First-principles data

NiZn (space group Pm-3m), on the lattice of AgZn by GGA-PBE → net magnetic moment μ 0.00 μ_B/atom
Ba2NiAl3O8 (space group P21) by r²SCAN → net magnetic moment μ 0.21 μ_B/atom
VWSe4 (space group P-6m2) by DFT-LDA → net magnetic moment μ 0.08 μ_B/atom
VSnS4 (space group Cmmm) by GGA-PBEsol → net magnetic moment μ 0.17 μ_B/atom
LiMnO2 (space group P-1), -4.5% biaxial strain in the (001) plane by r²SCAN → net magnetic moment μ 0.00 μ_B/atom
EuYSi4N7 (space group P6_3mc) by PBE+U → net magnetic moment μ 0.54 μ_B/atom
Sb2CoNiO6 (space group P4mm) by r2SCAN+rVV10 → net magnetic moment μ 0.14 μ_B/atom
CoAg3 (space group Pmmm) by GGA-PBE → net magnetic moment μ 0.42 μ_B/atom
Mn3InN (space group Pm-3m) by GGA-PBEsol → net magnetic moment μ 0.64 μ_B/atom; vs experiment: saturation moment per atom 0.618 μB (perovskite, ferromagnetic, per Mn atom)
heterosite ferric orthophosphate by rSCAN (remark: not the ground state) → net magnetic moment μ 0.83 μ_B/atom
B2 CoFe (space group Pm-3m), +2% biaxial strain in the (001) plane, other dimensions held by r2SCAN+rVV10 → net magnetic moment μ 2.42 μ_B/atom; vs experiment: unstrained CoFe (Pm-3m): saturation moment per atom 2.4 μB (nearly complete atomic order)
CoCr2O4 (space group F-43m) by GGA-PBEsol → net magnetic moment μ 0.85 μ_B/atom; vs experiment: CoCr2O4 (normal cubic spinel, Fd-3m): saturation moment per atom 0.01143 μB (single crystal, magnetometry)
Bi2Mn2O3Se2 (space group I4/mmm) by DFT-LDA (remark: not the ground state) → net magnetic moment μ 0.92 μ_B/atom
La2Mn3Ir3Ge4 (space group P2/m), +1.5% (001) biaxial strain by GGA-PBE → net magnetic moment μ 0.59 μ_B/atom
Mn6InGaC2 (space group P4/mmm), +1.5% biaxial strain in the (001) plane by GGA-PBE → net magnetic moment μ 0.98 μ_B/atom
cubic spinel cadmium dichromium tetraoxide, ferromagnetic configuration by SCAN → net magnetic moment μ 0.86 μ_B/atom
Ca2RuSnO6 (space group I4/m), lattice fixed to that of Sr2RuSnO6 by GGA-PBEsol → net magnetic moment μ 0.20 μ_B/atom
MnFeNi2 (space group Pmmm), lattice fixed to that of MnFePt2 by PW91 → net magnetic moment μ 0.00 μ_B/atom
Ag2MnSiO5 (space group P4/nmm) by r²SCAN → net magnetic moment μ 0.33 μ_B/atom
Fe2CoPd (space group P4/mmm), -3.6% (001) biaxial strain by RPBE → net magnetic moment μ 1.89 μ_B/atom
Co3In2Te2 (space group R-3m) by DFT-LDA → net magnetic moment μ 0.19 μ_B/atom
Ba2TiVS6 (space group P-3m1), -2% (0001) biaxial strain by GGA-PBEsol → net magnetic moment μ 0.03 μ_B/atom
Cr2AlNbSe6 (space group R3) by r²SCAN → net magnetic moment μ 0.40 μ_B/atom
Mo3Fe3Al2C2 (space group P-4m2), at 2 GPa by LAK → net magnetic moment μ 0.77 μ_B/atom